Crystal  Symmetry  System  Functional  Remark  Result  expt.
Hf2SnV2Se10  P-3m1  -  rVV10  without LO-TO splitting  highest phonon wavenumber at q = 0 (without LO–TO splitting) 256 cm-1  -
In3Al3P2As4  P3m1  -  AM05  -  cell volume per atom 25 Å³ per atom  -
Mo3Ru3Ga2  R3m  (0001)-plane biaxial strain: +2%  r²SCAN  -  electronic density of states near the Fermi level (within about 0.2 eV) 0.339 states/eV per atom; E_strained − E_unstrained 14.67 meV atom⁻¹; half-trace of the in-plane stress tensor (compression negative) 7.924 GPa  -
Fe2Co9Cu  P4/mmm  -  GGA-PBEsol  doubtful  electronic density of states near the Fermi level (within about 0.4 eV) 1.092 states/eV per atom  -
As2SSe2  R-3m  under uniaxial strain of +1.2% in the [11-20] direction  rev-vdW-DF2  -  E_strained − E_unstrained 0.944 meV atom⁻¹; uniaxial stress σ (positive in tension) 1.165 GPa  -
ordered CdTe0.75Se0.25  P-43m  (001)-plane biaxial strain: +0.8%  TASK  -  calculated Eg 1.8 eV  -
InGeO3  P-31m  -  HSE  -  heat of formation -1.6 eV per atom  -
PbGeSi  P-3m1  +2.4% biaxial strain in the (0001) plane  HSE  -  cell volume per atom 26 Å³ per atom  -
AlB2-type TaB2  -  at the lattice parameters of MoB2  rSCAN  -  electronic density of states near the Fermi level (within about 0.2 eV) 0.309 states/eV per atom; ⟨vF⟩ 9.448 10⁵ m/s  -
C3H5N9  P-1  ε_biax = +3% in the (001) plane, all other strains zero  GW (G₀W₀@HSE06)  -  calculated min. direct gap 7.154 eV  -
Fe4Ni3Mn  Pmmm  -  HISS  doubtful: it relaxed to a cell whose proportions differ from the given one's by over 8%  net magnetic moment μ 2.3 μB per atom  -
Pd6Au5In  P2/m  -  r²SCAN  -  heat of formation -0.3 eV per atom  -
Fe4CoNi3  P4mm  -  MEAM (force field)  -  modulus of rigidity (Hill average) 58.99 GPa; polycrystalline Young's modulus (Hill) 159.7 GPa; elastic constant C11 318.2 GPa; elastic constant C12 84.26 GPa; elastic constant C13 146.1 GPa; elastic constant C33 244.2 GPa  -
C6H16O14  P-1  (001)-plane biaxial strain: -1%  HISS  -  calculated min. direct gap 8.079 eV; hole effective mass (harmonic mean over directions) 1.653 m_e  -
CaMn2P2  I4/mmm  -0.5% biaxial strain in the (001) plane  TM  -  net magnetic moment μ 0.5 μB per atom  -
Ru2PtNiSi4  Amm2  -  GGA-PBEsol  -  electronic density of states near the Fermi level (within about 0.2 eV) 0.473 states/eV per atom  -
LiAgAlInS4  I-4  -  r²SCAN  -  Debye temperature from elastic constants 278.8 K  -
ScAuTe2  R-3m  at the lattice parameters of ScInTe2  r²SCAN  -  electronic density of states near the Fermi level (within about 0.2 eV) 0.206 states/eV per atom; ⟨vF⟩ 3.239 10⁵ m/s; elastic constant C11 32.44 GPa; elastic constant C12 32.70 GPa; elastic constant C13 6.84 GPa; elastic constant C33 29.52 GPa  -
C8H8Cl4  P21/c  -  PBEsol+D3  -  me* 2.69 m_e  -
ordered Cd0.5Zn0.5S  P3m1  (0001)-plane biaxial strain: -1%  GGA-PBEsol  -  me* 0.14 m_e  -
AsF3  P63  pressure: 4 GPa  HSE06+D3  -  cell volume per atom 14 Å³ per atom  -
CmCl3  P63/m  +2.4% shear strain between [11-20] and [1-100]  r²SCANh  -  calculated Eg 5.3 eV  -
Li3GaN2  Ia-3  -3% biaxial strain in the (110) plane  r²SCAN  -  cell volume per atom 9 Å³ per atom  unstrained Li3GaN2 (Ia-3): volume 9.20 Å³/atom (diffraction)
AgZn2GaO4  I-42m  pressure: 4 GPa  HSEsol  -  calculated Eg 1.5 eV  -